{"formula": "Lu₂FeGa₈", "sg": "P4/mmm, #123", "xc": "DFT (PBE)", "cell volume per atom [A^3/atom]": 17.6}
{"formula": "ZnInAl", "sg": "P4mm, #99", "xc": "DFT (LDA)", "cell volume per atom [A^3/atom]": 19.0}
{"formula": "Ag₆GaSb", "sg": "Pmm2, #25", "xc": "DFT (PBEsol)", "cell volume per atom [A^3/atom]": 17.6}
{"formula": "cubic SrTiO3", "sg": "Pm-3m", "case": "at 16 GPa", "xc": "DFT (r2SCAN)", "cell volume per atom [A^3/atom]": 11.2, "observed": "SrTiO3 (Pm-3m) at ambient pressure: volume 11.91 Å³/atom (diffraction)"}
{"formula": "4H-ZnS", "sg": "P63mc", "xc": "SevenNet-l3i5 (machine-learned potential)", "cell volume per atom [A^3/atom]": 20.3, "observed": "volume 19.81 Å³/atom (4-layer polytype, diffraction)"}
{"formula": "Co5Ag2Cu", "sg": "P3m1", "xc": "DFT (PBEsol)", "cell volume per atom [A^3/atom]": 12.2}
{"formula": "ordered AlP₀.₅As₀.₅", "sg": "R3m, #160", "case": "at 1 GPa", "xc": "DFT (LDA)", "cell volume per atom [A^3/atom]": 21.2}
{"formula": "SnSi₂O₆", "sg": "C2, #5", "xc": "DFT (PBE)", "cell volume per atom [A^3/atom]": 14.9}
{"formula": "Ni₂CuSn", "sg": "Amm2, #38", "case": "at 6 GPa", "xc": "DFT (r2SCAN)", "cell volume per atom [A^3/atom]": 12.5, "observed": "Ni2CuSn (Fm-3m) at ambient pressure: volume 13.05 Å³/atom (diffraction)"}
{"formula": "B2 RuSc", "sg": "Pm3̄m, #221", "xc": "rVV10", "cell volume per atom [A^3/atom]": 16.7, "observed": "volume 16.43 Å³/atom (diffraction)"}
{"formula": "Ge₃SSe₂", "sg": "P3̄m1, #164", "xc": "PET-MAD-S 1.6 (machine-learned potential)", "cell volume per atom [A^3/atom]": 21.6}
{"formula": "PbGe9", "sg": "Imm2", "xc": "RPBE", "cell volume per atom [A^3/atom]": 26.4}
{"formula": "Cd₂SnZnO₄", "sg": "Pmm2, #25", "case": "-1% uniaxial deformation along [001]", "xc": "PBE+D3(BJ)", "cell volume per atom [A^3/atom]": 15.5}
{"formula": "zinc-blende Si₀.₅Ge₀.₅", "xc": "DFT (PBEsol)", "cell volume per atom [A^3/atom]": 21.5}
{"formula": "ordered Ba₀.₅Ca₀.₅H₂", "sg": "Pmn2₁, #31", "xc": "DFT (PBEsol)", "cell volume per atom [A^3/atom]": 14.5}
{"formula": "L12 NbRu3", "sg": "Pm-3m", "case": "at 7.5 GPa", "xc": "optB88-vdW", "cell volume per atom [A^3/atom]": 14.5}